Computed values

When tetragonal intermetallic MnZn3 (P4/mmm, #123) is calculated with DFT (PBEsol), the D(E) averaged from about 0.4 eV below to about 0.4 eV above EF is 0.423 states/eV per atom and the maximum local spin moment is 2.689 μ_B. As measured, MnZn3 (α) has an ordered moment of 2.5 μB (for Mn, neutron diffraction).
When Nb3Si (I-4) (-0.75% biaxial strain in the (001) plane) is calculated with AM05, the D(E) averaged from about 0.4 eV below to about 0.4 eV above EF is 0.811 states/eV per atom.
We ran DFT (PBE) on ZrW3Si8 (Cm) and found that its D(E) averaged from about 0.4 eV below to about 0.4 eV above EF is 0.408 states/eV per atom.
We ran DFT (PBEsol) on Cu4Zn4AsP3 (P-43m) (+1.5% biaxial strain in the (001) plane) and found that its D(E) averaged from about 0.4 eV below to about 0.4 eV above EF is 0.098 states/eV per atom.
When β-Sn (I41/amd) is calculated with RPBE, the D(E) averaged from about 0.4 eV below to about 0.4 eV above EF is 0.494 states/eV per atom.
We ran DFT (PBEsol) on tetragonal copper manganese antimonide (CuMnSb) (I-4m2, #119) (+1% axial strain in the [001] direction) and found that its D(E) averaged from about 0.4 eV below to about 0.4 eV above EF is 0.403 states/eV per atom, its maximum local spin moment is 3.840 μ_B, its energy difference ΔE with respect to the unstrained lattice is 0.381 meV per atom and its uniaxial stress (+ tensile, − compressive) is 0.655 GPa. Measurements on unstrained CuMnSb (F-43m) find an ordered moment of 3.4 μB (for Mn, 10 K, time-of-flight neutron powder diffraction refinement).
We ran LAK on Nb2AsP (Cm) (+2% uniaxial strain along [001]) and found that its D(E) averaged from about 0.4 eV below to about 0.4 eV above EF is 0.220 states/eV per atom.
When orthorhombic hafnium titanium vanadium oxide (HfTiV2O8) (Imm2, #44) (biaxially strained by +1.6% in the (001) plane, cell otherwise fixed) is calculated with PBE+rVV10L, the D(E) averaged from about 0.4 eV below to about 0.4 eV above EF is 0.336 states/eV per atom, the spin polarisation in the vicinity of the Fermi level is 90.24 % and the maximum local spin moment is 1.034 μ_B.